Calculated properties

At the DFT-r2SCAN level, the Ti2Pt(112) surface (I4/mmm) shows a surface energy per unit area of 2.2 J/m2.
According to DFT-r2SCAN, ThSb2 (P4/nmm) has a phonon contribution to the resistivity at T = 300 K along the best-conducting axis of 18.29 μΩ·cm.
According to a fit to the RPA's screening (on r2SCAN's bands), CdGaPS (Pca21) has a screening wavenumber of 1.23 Å⁻¹.
According to linear response in r2SCAN, Sc3TiN4 (Cmmm) has an electron-phonon coupling constant λ of 0.312.
According to DFT-r2SCAN, marcasite-type CuSe2 has a formation energy per atom of -0.1 eV/atom. Experimentally, CuSe2 (Pnnm) has a formation enthalpy of -43.1 kJ/mol (at 298 K, by calorimetry).
According to rev-vdW-DF2, LaHCl2 (P63/mmc) has a density of 3.89 g/cm³ and an E_compound − E_competing phases of -8 meV per atom.
At the r2SCANh level, BaTa2O6 (P-31m) shows a theoretical electronic band gap of 5.8 eV. In the lab, BaTa2O6 (orthorhombic) shows a band gap of 4.1 eV.
According to an independent-particle absorption spectrum (r2SCAN+rVV10, shifted to HSE06's gap), Mg2GeSiN4 (Pc) has a theoretical optical absorption edge minus bandgap of 0.26 eV, a refractive-index anisotropy at 589 nm of 0.022 and a n(589 nm) of 2.07.
At the derived from AMSET without the carriers' screening of phonons (r2SCAN's bands fitted to HSE06's, with spin-orbit coupling), and from the phonons' Boltzmann equation (r2SCAN+rVV10) level, CaPb3Te4 (Cmmm) shows a peak p-type ZT at 600 K with the lattice thermal conductivity scaled from 300 K of 0.408.
According to DFT-r2SCAN, LaBiAl2O6 (Imm2) has a V/N of 11 Å^3/atom.
At the DFT-r2SCAN level, Sc3AlB4 (P-6m2) (spin-orbit: if heavy) shows a lowest principal value of ρ_e-ph at 300 K from r2SCAN with any correction for spin-orbit interaction of 19.47 μΩ·cm, a maximum-to-minimum directional resistivity ratio from r2SCAN with any spin-orbit coupling correction of 1.90, a ρ_ph(77 K) from Ziman's formula (r2SCAN, with any SOC correction) of 3.13 μΩ·cm, a phonon-limited TCR at 300 K (r2SCAN, including any SOC correction) of 0.410 % per K, a Drude momentum relaxation time of electrons at 300 K in r2SCAN, with any spin-orbit coupling correction included of 8.1 fs and an unscreened plasma frequency (r2SCAN, spin-orbit corrected where applicable) of 5.11 eV.
According to r2SCAN+rVV10, Pr3Si2S8I (C2/c) (remark: 4f levels left out) has a theoretical electronic band gap of 3.0 eV.
At the G₀W₀@HSE06 with spin-orbit coupling level, MgNb2N3 (P63/mcm) shows a signed inversion gap at the G0W0 level (negative when bands are inverted) of -0.21 eV and a G0W0 class margin of 0.14 eV.
At the phonons alone in r2SCAN, at 300 K level, Ho11Ni4Al9 (Cmmm) shows a r2SCAN electron mean free path at 300 K of 5.2 nm.
At the r2SCAN+rVV10 level, CuCdGaS3 (Cc) shows a rigidity modulus of 27 GPa and a modulus of elasticity in tension of 73 GPa.
At the DFT-r2SCAN level, Ac6P5 (C2/m) (remark: the magnetic order is undecided) shows a magnetic moment per atom of 0.1 μB per atom.
According to r2SCAN+U, AlTi2O5 (Cmcm) (remark: the magnetic order is undecided) has a magnetic moment per atom of 0.1 μB per atom.
According to HSE06 with spin-orbit coupling where it matters, at 300 K, AgOF (P21/c) (carriers: holes) has a m*_DOS,h (HSE06) of 1.64 m_0.
According to r2SCAN+rVV10, NbSb2AsO8 (Pc) (ISPIN = 1) has a V/N of 12 Å^3/atom.
According to DFT-r2SCAN, Ti4O3N (Pm-3m) has a density of 5.44 g/cm³, an E_compound − E_competing phases of 207 meV per atom, a cohesion energy of 6.39 eV/atom and a total density of states (TDOS) at E_F of 0.58 per eV per atom.
At the DFT-HSE06 level, CuMg3O4 (I4/mcm) shows a theoretical smallest valence-to-conduction band separation at the same k-point of 2.63 eV.
According to DFT-HSE06, AgZnGaTe3 (Cm) has a largest principal value of the lattice thermal conductivity tensor at 300 K (HSE06, phonon BTE) of 3.69 W m-1 K-1.
According to r2SCAN with the coupling to phonons, ScGe2 (Cmcm) has an electronic heat capacity coefficient γ_el (r2SCAN functional) of 3.90 mJ/(mol K²).
According to DFT-r2SCAN, the (111) surface of D022 VNi3 (I4/mmm) (no spin) has a surface energy per unit area of 2.9 J/m2.